CsKAuP in P2₁/m, #11 (at 1 gigapascals) was studied in DFT-r2SCAN, where its lattice parameter along the a axis equals 6.167 Å, its unit-cell parameter b equals 6.253 Å, its unit-cell parameter c equals 6.657 Å, its D_calc equals 5.454 g cm⁻³, its average nearest-neighbor distance ⟨d_NN⟩ equals 2.916 Å and its distance from gold to the closest atom in its first coordination shell equals 2.401 Å.
Y4AgZn in P4/mmm was studied in WC, where its mean atomic volume equals 25.3 Å³ per atom.
Cd₃In in Pm3̄m, #221 was studied in DFT (LDA), where its lowest zone-centre optic mode frequency (negative when imaginary) equals 60.24 1/cm.
Within SG4, Nb2C in P-3m1 is found to have a mean atomic volume of 13.8 Å³ per atom.
Within PET-MAD-S 1.6 (machine-learned potential), NaRhSSe in R3m, #160 is found to have a lowest zone-centre optic mode frequency (negative when imaginary) of 105.3 1/cm, a mean κ_lat (T = 300 K) of 6.707 W m⁻¹ K⁻¹, a κ_L (⊥ c, 300 K) of 9.017 W m⁻¹ K⁻¹, a κ_L,c(300 K) of 2.087 W m⁻¹ K⁻¹ and a direction-averaged lattice contribution to the thermal conductivity at 300 K with every element isotopically pure of 6.775 W m⁻¹ K⁻¹.
Within DFT-PBEsol, KNaS in Pnma, #62 (remark: without LO-TO splitting) is found to have a highest Γ-point phonon frequency of 332 1/cm.
Within DFT-PBEsol, BaZnPt2O6 in Amm2 is found to have an E_form of -1.11 eV/atom.
RbY2InS4 in P-6m2 (-1% biaxial strain in the (11-20) plane) was studied in DD-RSH-CAM, where its calculated bandgap equals 2.68 eV.
Within DFT-r2SCAN, KSrCO₃F in P6̄m2, #187 (ε_biax = -1% in the (0001) plane) is found to have a calculated minimum direct band gap of 4.744 eV. When unstrained KSrCO3F (P-6m2) is measured, the optical gap is 6.36 eV (single crystal, UV transmission cut-off wavelength).
ZnTe (zinc telluride) in P6₄22, #181 (uniaxial strain ε = -0.8% along [11̄00]) was studied in PET-MAD-S 1.6 (machine-learned potential), where its mean atomic volume equals 25.8 Å³ per atom. Experiment gives unstrained ZnTe (F-43m) a volume of 28.08 Å³/atom (diffraction).
Within TM, NbZnPt₂ in P4/mmm, #123 is found to have a mean atomic volume of 15.2 Å³ per atom.
Within SCAN, SnTe₃ in P4/mmm, #123 (remark: doubtful) is found to have an electronic density of states near the Fermi level (within about 0.2 eV) of 0.497 states/eV per atom and a ⟨v_F⟩ of 9.717 10⁵ m/s.
Within DFT-PBEsol, ordered Sn₀.₅Ge₀.₂Si₀.₃ in Imm2, #44 is found to have an E_form of 0.12 eV/atom.
Within r2SCAN+D3(BJ)-ATM, ordered Mg₀.₂₅Cd₀.₇₅S₀.₅Se₀.₅ in R3m, #160 (at 4.5 gigapascals) is found to have a ⟨ε_∞⟩ of 5.429 and a n_avg (long-wavelength limit, mean over directions) of 2.330.
Within DFT-r2SCAN, MgZn₅S₄Se₂ in P3m1, #156 (ε_biax = +2% in the (0001) plane) is found to have an E(ε) − E(0) of 7.096 meV atom⁻¹ and a ⟨σ_∥⟩ (tension positive) of 2.615 GPa.
Within TPSS, MnCo2Al in Fm-3m (remark: doubtful: the average over energy may be far from the value at the Fermi level itself, and can even change the other way) is found to have an electronic density of states near the Fermi level (within about 0.2 eV) of 0.506 states/eV per atom.
Ag2CdSiS4 in Pmn21 (+1.6% biaxial strain in the (010) plane) was studied in r2SCAN+D4, where its E(ε) − E(0) equals 2.459 meV atom⁻¹ and its ⟨σ_∥⟩ (tension positive) equals 1.145 GPa.
HfZrSnS6 in Cm (+2% biaxial strain in the (001) plane) was studied in PET-MAD-S 1.6+D3(BJ) (machine-learned potential), where its E(ε) − E(0) equals 8.121 meV atom⁻¹ and its ⟨σ_∥⟩ (tension positive) equals 2.844 GPa.
NbMoCo₆ in P4/mmm, #123 was studied in DFT-r2SCAN, where its net magnetic moment μ equals 0.68 μB/atom.
Within M06, ordered CaSe₀.₈Te₀.₂ in I4/m, #87 (ε_biax = -2% in the (001) plane) is found to have a calculated minimum direct band gap of 4.142 eV.
LaRuRh2B in P4/mmm was studied in HSE12+SOC, where its calculated bandgap equals 0.00 eV.
CaRhSn₅ in P4/mmm, #123 was studied in DFT-PBEsol, where its electronic density of states near the Fermi level (within about 0.2 eV) equals 0.369 states/eV per atom, its polycrystalline shear modulus in the Voigt-Reuss-Hill approximation equals 25.18 GPa, its Young's modulus E in the Hill approximation equals 67.27 GPa, its second-order elastic constant C11 equals 105.4 GPa, its second-order elastic constant C12 equals 48.46 GPa and its second-order elastic constant C13 equals 53.18 GPa.
InSe in Pnnm (on the lattice of InS) was studied in DFT-HSE06, where its calculated bandgap equals 1.39 eV. In the lab, unstrained InSe (ε and β) shows a band gap of 1.25 eV (298 K, direct, approximate).
ScZrTaO₆ in P4₂nm, #102 (ε_biax = +1.2% in the (001) plane) was studied in B1WC, where its calculated minimum direct band gap equals 4.834 eV.
Mn₆N in P3̄1m, #162 (ε_biax = -0.8% in the (0001) plane) was studied in PBEsol+DMFT, where its largest long-lived d-shell local moment in the paramagnetic state equals 0.547 Bohr magnetons, its highest instantaneous on-site magnetic moment of the d electrons equals 2.135 Bohr magnetons and its QP mass enhancement equals 1.720.
Ge4SSe3 in Pmmm was studied in SevenNet-0 (machine-learned potential), where its E_form equals -0.18 eV/atom.
Cs₂NbF₄ in I4/mmm, #139 was studied in WC, where its calculated bandgap equals 0.00 eV.
Within DFT-PBEsol, Ir2As2TeSe in P21 is found to have a bulk elastic modulus of 165 GPa.
Sr₂TlInBrCl₅ in P1, #1 was studied in DFT-PBEsol, where its bulk elastic modulus equals 20 GPa.
Ag₃SO₄F in P4̄3m, #215 was studied in HISS (remark: without LO-TO splitting), where its highest Γ-point phonon frequency equals 1133 1/cm.
TeSe₂ in R3̄m, #166 was studied in rev-vdW-DF2, where its energy relative to the C2 phase equals 16.84 meV atom⁻¹.
Within optB88-vdW, Co2Ni4In2BC in I4/mmm is found to have an electronic density of states near the Fermi level (within about 0.2 eV) of 0.696 states/eV per atom, a spin polarisation of the electronic states near the Fermi level of -4.49 % and a maximum local spin moment of 0.441 Bohr magnetons.